Within OFR2, W replacing Zr (4-fold site) in orthorhombic Zr5Si2As [Fmmm, No. 69] (1/20 substitution) is found to have a density of states within about 0.4 eV of the Fermi energy of 0.759 states/eV per atom. orthorhombic Ni3Fe5 [Cmmm, No. 65] was studied in WC, where its density of states within about 0.4 eV of the Fermi energy equals 1.017 states/eV per atom, its spin polarisation near the Fermi level equals -28.35 % and its largest atomic spin magnetic moment equals 2.495 μ_B. Fe replacing Rh in cubic V6RhCu [Pm-3, No. 200] (1/4 substitution) was studied in r2SCAN+rVV10, where its density of states within about 0.4 eV of the Fermi energy equals 0.957 states/eV per atom. Zn replacing Cu (site 3 of 3) in monoclinic Sr2LaCu9 [C2/m, No. 12] (1/27 substitution) was studied in WC, where its density of states within about 0.4 eV of the Fermi energy equals 0.523 states/eV per atom. A neutral vacancy on the In sublattice in hexagonal Nb4InGaC2 [P-6m2, No. 187] (32 atoms per supercell) was studied in PBEsol, where its density of states within about 0.4 eV of the Fermi energy equals 0.457 states/eV per atom. CoNiCuSi [F-43m] was studied in HSE06, where its density of states within about 0.4 eV of the Fermi energy equals 0.313 states/eV per atom, its spin polarisation near the Fermi level equals -17.92 % and its largest atomic spin magnetic moment equals 1.706 μ_B. Within SCAN+rVV10, tetragonal HfZr4TiSi4 [P4/m, No. 83] is found to have a density of states within about 0.4 eV of the Fermi energy of 0.751 states/eV per atom. A neutral vacancy on the Al sublattice in hexagonal Au5Al [P-62m, No. 189] (36 atoms per supercell) was studied in PBEsol, where its density of states within about 0.4 eV of the Fermi energy equals 0.309 states/eV per atom. Neutral Sc on the Ga site in hexagonal ScPdGa [P-6m2, No. 187] (36 atoms per supercell) was studied in PBEsol, where its density of states within about 0.4 eV of the Fermi energy equals 0.661 states/eV per atom. rhombohedral Sc4Pd2AgIn [R-3m, No. 166] was studied in r²SCAN, where its density of states within about 0.4 eV of the Fermi energy equals 0.705 states/eV per atom. A neutral H interstitial defect in tetragonal Zr5TaSi4 [P4/m, No. 83] (30 atoms per supercell) was studied in r²SCAN, where its density of states within about 0.4 eV of the Fermi energy equals 0.517 states/eV per atom. monoclinic Ag3Te2 [P2, No. 3] was studied in r²SCAN, where its density of states within about 0.4 eV of the Fermi energy equals 0.474 states/eV per atom. Within PBEsol, neutral Nb on the Al site (next to 8 Al, 2 Mo and 2 Ta) in monoclinic TaNbMoAl9 [Cm, No. 8] (36 atoms per supercell) is found to have a density of states within about 0.4 eV of the Fermi energy of 0.315 states/eV per atom, a total spin magnetic moment of the cell of 0.000 μ_B and a largest atomic spin magnetic moment of 0.000 μ_B. Ca2LaGa6 [P-31m] was studied in EV93, where its density of states within about 0.4 eV of the Fermi energy equals 0.485 states/eV per atom. Within TM, cubic YPtPdIn [F-43m, No. 216] is found to have a density of states within about 0.4 eV of the Fermi energy of 0.498 states/eV per atom. Bi substituting for Se (site 2 of 4) in TaMo4S6Se4 [Cm] (1 in 8) was studied in HISS, where its density of states within about 0.4 eV of the Fermi energy equals 0.183 states/eV per atom. cubic Fr2KAgF6 [Fm-3m, No. 225] was studied in PBEsol (remark: doubtful: the average over energy may be far from the value at the Fermi level itself, and can even change the other way), where its density of states within about 0.4 eV of the Fermi energy equals 0.553 states/eV per atom. Within r²SCAN, P substituting for B in Fe7B3 [P63mc] (1 in 12) is found to have a density of states within about 0.4 eV of the Fermi energy of 0.535 states/eV per atom, a spin polarisation near the Fermi level of -37.30 %, a total spin magnetic moment of the cell of 60.51 μ_B and a largest atomic spin magnetic moment of 2.436 μ_B. W substituting for Ni (site 1 of 2) in BaNi4O8 [R-3m] (6.25% W) was studied in PBEsol, where its density of states within about 0.4 eV of the Fermi energy equals 0.518 states/eV per atom, its spin polarisation near the Fermi level equals 41.48 %, its total spin magnetic moment of the cell equals 9.978 μ_B and its largest atomic spin magnetic moment equals 0.767 μ_B. Within BEEF-vdW, hexagonal SrNi2Al9 [P6/mmm, No. 191] is found to have a density of states within about 0.4 eV of the Fermi energy of 0.353 states/eV per atom. Within HISS, Ga substituting for In in TiAuIn2 [P4/mmm] (1 in 16) is found to have a density of states within about 0.4 eV of the Fermi energy of 0.440 states/eV per atom. Within HSE06, ZrB2 [P-3m1] is found to have a density of states within about 0.4 eV of the Fermi energy of 0.081 states/eV per atom. Within r²SCAN, a neutral C interstitial defect in cubic LaPt4Ge12 [Im-3, No. 204] (34 atoms per supercell) is found to have a density of states within about 0.4 eV of the Fermi energy of 0.364 states/eV per atom. Within HSE06, Mn replacing Mo in tetragonal TiMoAl4 [I-4m2, No. 119] (1/4 substitution) is found to have a density of states within about 0.4 eV of the Fermi energy of 0.382 states/eV per atom, a spin polarisation near the Fermi level of -3.00 %, a total spin magnetic moment of the cell of 3.875 μ_B and a largest atomic spin magnetic moment of 3.904 μ_B. Hf3Se4Te2 [P3m1] was studied in HSEsol, where its density of states within about 0.4 eV of the Fermi energy equals 0.104 states/eV per atom. Within TM, rhombohedral Ta5Nb2C7 [R-3m, No. 166] is found to have a density of states within about 0.4 eV of the Fermi energy of 0.322 states/eV per atom. Neutral Ru on the Ni site in orthorhombic RuNiGaAl [Pmmm, No. 47] (32 atoms per supercell) was studied in r²SCAN, where its density of states within about 0.4 eV of the Fermi energy equals 0.241 states/eV per atom. hexagonal ScZrNi4Al2 [P-6m2, No. 187] was studied in LDA, where its density of states within about 0.4 eV of the Fermi energy equals 0.660 states/eV per atom. hcp nickel [P6_3/mmc, No. 194] was studied in HSE06, where its density of states within about 0.4 eV of the Fermi energy equals 0.369 states/eV per atom, its spin polarisation near the Fermi level equals -36.53 % and its largest atomic spin magnetic moment equals 0.959 μ_B. Measurements on Ni (Fm-3m) find an ordered moment of 0.6 μB (for Ni, reduced to saturation at 0 K). Al substituting for Mg (next to 4 Ag and 4 Mg) in Mg2LaAg [F-43m] (1 in 16) was studied in HSE06, where its density of states within about 0.4 eV of the Fermi energy equals 0.427 states/eV per atom. triclinic In5AlN5As [P1, No. 1] was studied in r²SCAN, where its density of states within about 0.4 eV of the Fermi energy equals 0.062 states/eV per atom. Within r²SCAN, As replacing Sn (10-fold site) in trigonal In3Au3PdSn2 [P3m1, No. 156] (1/8 substitution) is found to have a density of states within about 0.4 eV of the Fermi energy of 0.351 states/eV per atom.